crystal	symmetry	method	cell volume per atom [A^3/atom]	expt.
Ba2PaBi3	Fddd, #70	r2SCAN meta-GGA	40.2	-
CsBa2Al2F11	I4/mmm, #139	r2SCAN meta-GGA	16.3	-
Si2N3H	Cmc21	r2SCAN+rVV10	9.9	-
TlLa3O6	Cmc2_1, #36	r2SCAN meta-GGA	16.7	-
Cu2Ga2Te3Se	C2	r2SCAN meta-GGA	25.9	-
Ta2ZnGa2Al3	P-4m2, #115	r2SCAN meta-GGA	15.6	-
La8GaSb5	I-4	r2SCAN+rVV10	32.1	-
NaCl-type scandium bismuthide	-	r2SCAN+rVV10	26.8	-
CoGa2O4	Fd-3m	HSE06 hybrid DFT	10.4	-
ZnIn2SnSb4	I-42m, #121	r2SCAN+rVV10	32.9	-
Cr3MoO6	R3, #146	r2SCAN+U+rVV10	10.2	-
orthorhombic MnNiGe	Pnma, #62	r2SCAN meta-GGA	13.2	-
Ti3Ge	I-4, #82	r2SCAN meta-GGA	16.7	-
Cu2MgSnTe4	I-42m, #121	r2SCAN+rVV10	29.6	-
CuMn2(PO4)2	P2_1/c, #14	r2SCAN+U	12.0	-
RbAg2Br3	Cmcm, #63	r2SCAN+rVV10	31.5	-
Sc2MoO4(TeO3)2	P2_1/c, #14	r2SCAN meta-GGA	13.4	-
PdAg2	P-3m1	revTPSS	15.8	-
LiFeBO3	C2/c	r2SCAN+U	10.6	LiFeBO3 (P21/c): volume = 9.70 Å³/atom (293 K, diffraction)
Rb2AgNbSe4	Fddd, #70	r2SCAN+rVV10	31.6	volume = 32.20 Å³/atom (diffraction)
LiBrO4·3H2O	P63mc	r2SCAN+rVV10	9.1	volume = 9.84 Å³/atom (296 K, diffraction)
iron(II) oxide	Immm, #71	r2SCAN+U	10.2	FeO (R-3m): volume = 10.05 Å³/atom (10 K, diffraction)
Li2Co5GeB2	P4/mbm, #127	r2SCAN meta-GGA	10.2	-
VTeS	C2/m, #12	r2SCAN+rVV10	21.7	-
TaMnIr2	P4/mmm, #123	r2SCAN meta-GGA	14.8	-
Hf2Zn3	Cmcm	r2SCAN meta-GGA	17.1	-
SrPaCl6	R-3, #148	r2SCAN+rVV10	30.6	-
Cu2CdGeTe3Se	Cm, #8	r2SCAN meta-GGA	27.2	-
Bi5Fe2O12	C2/m, #12	r2SCAN+U	13.6	-
BaCu2V2O8	I-42d	r2SCAN+U	12.8	volume = 12.72 Å³/atom (diffraction)
LiTb3Al2	P-3m1	r2SCAN meta-GGA	24.1	-
trinickel silicide	Pm-3m, #221	r2SCAN meta-GGA	10.4	-